Computed values

[DFT-r2SCAN] Mg3InN3 (P63/mmc) (remark: without LO-TO splitting): highest Γ-point phonon frequency = 718 cm-1
[HSE06+D3] C16H22Br6F2N2Sn (No. 2): computed direct band gap = 3.363 eV [experimental value: optical gap = 2.58 eV]
[v2-sregTM] NiCoY2 (No. 123): computed VBM–CBM gap = 0.00 eV
[DFT-r2SCAN] Cu2AlRh (No. 25): computed VBM–CBM gap = 0.00 eV
[r²SCAN+D3(BJ)] UCs2O4 (No. 139): static dielectric constant κ = 11.7
[HSE06+D3] CF4 phase II, at 4 GPa (remark: doubtful: the pseudopotential, basis or grid may have caused an error): computed VBM–CBM gap = 12.58 eV
[DFT-PBEsol] β-CuCNS (No. 160): elastic stiffness coefficient c33 = 236.1 GPa, elastic stiffness coefficient c44 = 8.72 GPa, Poisson's ratio ν_H in the Hill approximation = 0.365, polycrystalline longitudinal sound velocity = 5.146 km/s, transverse elastic wave velocity in the polycrystal = 2.374 km/s, elastic Debye temperature θ_D = 311.5 K
[HSE06+BSE] K3SbO4 (No. 218): binding energy E_b of the lowest-energy direct exciton = 1.645 eV, lowest dipole-allowed exciton energy = 3.551 eV, refractive index at 589 nm including excitonic effects = 1.755